Simulation summary

Task: estimate the r2SCAN+SOC result for V2PdAg (space group P4/mmm).
Answer: DOS within ~0.2 eV of E_F 0.938 states/eV per atom and mean Fermi speed 3.013 10⁵ m/s

Q: What does BLYP give for Ag4CuNiSn2 (space group Pm) (remark: doubtful: it relaxed to a cell whose proportions differ from the given one's by over 8%)?
A: The average volume per atom is 19 A^3/atom.

Task: estimate the r2SCAN result for orthorhombic PtZrSi (space group Pnma, no. 62) (-1% uniaxial deformation along [001]).
Answer: average volume per atom 16 A^3/atom
When unstrained PtZrSi (Pnma) is measured, the volume is 16.17 Å³/atom (295 K, diffraction).

Q: What does rev-vdW-DF2 give for monoclinic SiH4 (silicon tetrahydride) (space group C2/c, no. 15) (pressure: 2 GPa)?
A: The electron effective mass m* is 0.58 m₀.

Task: estimate the PBEsol result for orthorhombic CrTi6Sb2 (space group Amm2, no. 38) (pressure: 6 GPa).
Answer: average volume per atom 16 A^3/atom

Task: estimate the rMS-RPBEl result for tetragonal GaZnAg2Pd4 (space group P4/mmm, no. 123).
Answer: E_f -0.4 eV per atom

Task: estimate the HISS result for orthorhombic AuIrCa (space group Imma, no. 74).
Answer: average volume per atom 19 A^3/atom

Q: What does rev-vdW-DF2 give for VClBr3 (space group Pmn21) (at 2 GPa)?
A: The magnetic moment per atom is 0.2 μ_B/atom.

Task: estimate the HSE12s result for a two-dimensional crystal of ordered SnSe0.5Te0.5 (-1% in-plane biaxial strain).
Answer: computed bandgap energy 1.0 eV

Q: What does PBEsol give for monoclinic Cd2BaCs2Se4 (space group C2/m, no. 12)?
A: The a-axis lattice constant is 17.16 Å, the cell parameter along the b axis is 4.474 Å, the cell length c is 8.550 Å, the volumetric mass density is 5.092 g/cm³, the average nearest-neighbor distance is 2.918 Å and the angle between the a and c axes of the conventional cell is 110.3 deg.

Q: What does HSE06 give for L12 Ni3Pt (collinear AFM, moments changing sign from one (111) plane to the next)?
A: The DOS within ~0.4 eV of E_F is 0.318 states/eV per atom and the maximum spin magnetic moment on a single atom is 0.876 μ_B.

Q: What does BEEF-vdW give for Ti4Ru (space group R-3m)?
A: The average volume per atom is 16 A^3/atom.

Q: What does PBEsol give for rhombohedral InAlMgSiO6 (space group R3, no. 146)?
A: The electron effective mass m* is 0.35 m₀.

Q: What does r2SCAN give for rhombohedral Pt2VS6 (space group R-3, no. 148) (collinear AFM, moments changing sign from one (10-10) plane to the next) (remark: doubtful: the gap is so narrow that the bands may be crossed or inverted)?
A: The computed bandgap energy is 0.1 eV.

Task: estimate the HSE06+D3(BJ) result for Nb5O2 (space group I4/mmm) (remark: without LO-TO splitting).
Answer: highest Γ-point phonon frequency 492 cm^-1

Task: estimate the r2SCAN result for tetragonal CuAg (space group P4/mmm, no. 123) (-2.25% uniaxial deformation along [110]).
Answer: average volume per atom 14 A^3/atom

Q: What does PBEsol give for Au7Ni (space group I4/mmm) (remark: without LO-TO splitting)?
A: The highest Γ-point phonon frequency is 170 cm^-1.

Q: What does PBEsol give for tetragonal AlZn2AgTe4 (space group I-42m, no. 121)?
A: The minimum optical phonon frequency ω_min at the Γ point (imaginary modes negative) is 42.30 cm^-1.

Q: What does RPA@r2SCAN give for AuPF6 (space group F-43m) (remark: doubtful: it includes the strain energy of another functional's geometry)?
A: The E_f is -2.0 eV per atom.

Task: estimate the r2SCAN result for monoclinic SnCdGeO5 (space group C2/c, no. 15).
Answer: average volume per atom 13 A^3/atom

Q: What does PBEsol give for Ga2Al8P4Sb5As (space group C2)?
A: The directionally averaged hole effective mass (harmonic mean) is 0.200 m₀.

Q: What does PBEsol give for trigonal PdCo (space group P3m1, no. 156)?
A: The average volume per atom is 13 A^3/atom.

Q: What does PBEsol give for monoclinic WBaN3 (space group C2/m, no. 12)?
A: The computed bandgap energy is 1.1 eV.

Q: What does r2SCAN give for Cd3Mg2Se5 (space group Imm2)?
A: The average volume per atom is 28 A^3/atom.